tetragonal scheelite bismuth vanadate (I41/a) by r2SCAN0 -> lattice constant a 5.086 Å, lattice constant c 11.566 Å [expt.: a = 5.147, c = 11.722 Å (tetragonal scheelite type)]
cubic Hf1 Rh1 (Pm-3m) by revPBE -> magnetic moment 0.00 μB/atom
monoclinic Cs1 Sb1 Se2 (P21/c) by r2SCAN-L -> volume 36.7 Å³/atom [expt.: volume 35.65 Å³/atom (diffraction)]
cubic zinc chromite (Fd-3m) by vdW-DF3-opt2 -> formation energy -2.04 eV/atom [expt.: formation enthalpy -1539 kJ/mol, or -2.279 eV/atom (third-law analysis of published high-temperature equilibria)]
monoclinic Bi2 Mo1 O6 (P21/c) by r2SCAN0 -> calculated band gap 4.94 eV [expt.: Bi2 Mo1 O6 (γ, Pca21): optical gap 2.84 eV (powder, direct-gap Kubelka-Munk plot, 16 nm crystallites, diffuse reflectance)]
orthorhombic potassium peroxide (Cmce) by revTPSS -> volume 19.2 Å³/atom [expt.: volume 19.10 Å³/atom (diffraction)]
hexagonal lanthanum oxysulfide by MS2 -> formation energy -3.29 eV/atom [expt.: formation enthalpy -1724 kJ/mol (powder, average of compiled experimental values)]
cubic zinc sulfide by BEEF-vdW, with its ensemble's spread -> formation energy -0.84 eV/atom [expt.: formation enthalpy -205.98 kJ/mol (sphalerite, 298.15 K)]